compound, symmetry, case, theory, remark, result, expt.
Ni6InGaN, #119, -, LAK, -, D(E) averaged from about 0.4 eV below to about 0.4 eV above EF 0.573 states/eV per atom, -
HfTaV2O6, #146, cell parameters taken from TiTaV2O6, DFT (r2SCAN), -, theoretical electronic band gap 0.0 eV, -
CsSnBiBr6, #149, -, TM, -, theoretical electronic band gap 2.6 eV, -
Co4PtNi4, #139, "ε_[100] = +2.4%, uniaxial", EAM (force field), -, volume per atom 11 Å³ per atom, -
Cs2InF5, #123, -, hybrid DFT (HSE06), -, volume per atom 24 Å³ per atom, -
CoGaGe, P4/nmm, -2.4% biaxial strain in the (001) plane, rMS-RPBEl, -, D(E) averaged from about 0.2 eV below to about 0.2 eV above EF 0.352 states/eV per atom; spin polarization P close to the Fermi level 41.17 %; max. atomic spin moment ms 0.506 Bohr magnetons, -
Ba5CuZn4, #123, -, GAM, -, D(E) averaged from about 0.2 eV below to about 0.2 eV above EF 0.971 states/eV per atom, -
WOBr4, #79, -2.25% (001) biaxial strain, M11-L, -, theoretical minimum direct band gap 1.432 eV, -
TlRbK2Cl4, #10, -, DFT-PBEsol, -, Hill shear modulus 9.05 GPa; VRH-averaged elastic modulus E 23.46 GPa; median optical excitation energy 8.470 eV; VRH Poisson's ratio 0.297; vL (polycrystal) 3.070 km/s, -
MgIn2P2, P63/mmc, -, DFT (r2SCAN), -, volume per atom 23 Å³ per atom, -
AlN, #216, "[110], [001] shear strain component = +1.5%", DFT (LDA), doubtful, electron effective mass 0.37 m₀, -
Pb2ScBiO6, #225, -, MS2, doubtful, direction-averaged hole mass mh (harmonic mean) 1.554 m₀, -
La2NiGa4Ge2, #139, -, MACE-MPA-0 (machine-learned potential), without LO-TO splitting, ω_max(Γ) 209 1/cm, -
NiSbSe4, #12, -, hybrid DFT (HSE06), -, theoretical electronic band gap 0.0 eV, -
Mg3STe2, #44, -, EV93, -, "mean electronic dielectric constant ε∞ 4.745; n_avg (long-wavelength limit, mean over directions) 2.178", -
Mg3ZnSn2Si2O12, P1, -, SevenNet-l3i5+D3(BJ) (machine-learned potential), without LO-TO splitting, ω_max(Γ) 941 1/cm, -
Nb4Ru5Al, #123, -, PET-OMat-S (machine-learned potential), -, bulk modulus B0 219 GPa, -
COTe, #160, -, HSE06+D3, without LO-TO splitting, ω_max(Γ) 2035 1/cm, -
L10 NiPt, #123, -, DFT (LDA), -, volume per atom 12 Å³ per atom, -
La3Cd2Sn4, #12, -, DFT-PBEsol, -, ΘD (elastic) 209.1 K, -
HgTe, #194, pressure: 2 GPa, vdW-DF2, -, volume per atom 38 Å³ per atom, HgTe (F-43m) at ambient pressure: volume 33.70 Å³/atom (diffraction)
NaCu2SbS4, #121, -, DFT (r2SCAN), -, theoretical electronic band gap 0.6 eV, -
RuWO5, #38, +1.5% (100) biaxial strain, PET-OMat-S (machine-learned potential), -, E_strain 8.248 meV/atom; average of the two in-plane principal stresses (tension taken as positive) 6.206 GPa, -
C10H5Cl2NO2, #2, pressure: 1 GPa, HSE06+D3, -, theoretical electronic band gap 3.8 eV, -